Computed values

* Hg16Cd15TcO16Se16 (P1): r2SCAN meta-GGA volume 22 Å³ per atom
* Lu4Hf3O12 (P-1): r2SCAN meta-GGA volume 13 Å³ per atom
* TcNi2 (Immm): r2SCAN meta-GGA volume 12 Å³ per atom
* LaWN3 (R3c): r2SCAN meta-GGA volume 13 Å³ per atom
* Cu2HgGeSe3S (Cm): r²SCAN+rVV10 volume 22 Å³ per atom
* La8Zn7C8Sb (Cm): r2SCAN meta-GGA volume 21 Å³ per atom
* In3AsSe3 (Cm): r²SCAN+rVV10 volume 29 Å³ per atom
* Zr6O11 (Pmm2): r2SCAN meta-GGA volume 12 Å³ per atom
* La3Bi3O11 (Pn-3): HSE06 hybrid DFT volume 15 Å³ per atom
* Y4Pt2GeAs (Pm): r2SCAN meta-GGA volume 23 Å³ per atom
* ordered Ga0.75Al0.25Se (P6_3mc): r²SCAN+D4 volume 25 Å³ per atom
* Hf2TaRu5B2 (P4/mbm): r2SCAN meta-GGA volume 14 Å³ per atom
* Ti18Pt42F (C2/m), no spin: r2SCAN meta-GGA volume 15 Å³ per atom
* KZnAs (P4/nmm): r²SCAN+rVV10 volume 24 Å³ per atom [measured: KZnAs (P63/mmc): volume 26.43 Å³/atom (diffraction)]
* TiSn2O6 (P4_2/mnm): HSE06 hybrid DFT volume 11 Å³ per atom
* Sr2Rh2Zn (Immm): r2SCAN meta-GGA volume 22 Å³ per atom
* CaMgNi3B (P6/mmm): r²SCAN+rVV10 volume 14 Å³ per atom
* Ag8CdZn15Ga8S32 (I-4): r²SCANh volume 21 Å³ per atom
* LiSb3O8 (P2_1/c): r2SCAN meta-GGA volume 11 Å³ per atom [measured: volume 11.20 Å³/atom (diffraction)]
* BaPd2Zn2 (I4/mmm): r2SCAN meta-GGA volume 21 Å³ per atom
* hexagonal Gd2O2S (P-3m1): r2SCAN meta-GGA volume 17 Å³ per atom [measured: volume 17.12 Å³/atom (diffraction)]
* Sr3Mg4Si4 (Immm): r2SCAN meta-GGA volume 24 Å³ per atom
* Ta5Si3O (P63/mcm): r2SCAN meta-GGA volume 14 Å³ per atom
* CaMnO3 (R-3): r2SCAN meta-GGA volume 11 Å³ per atom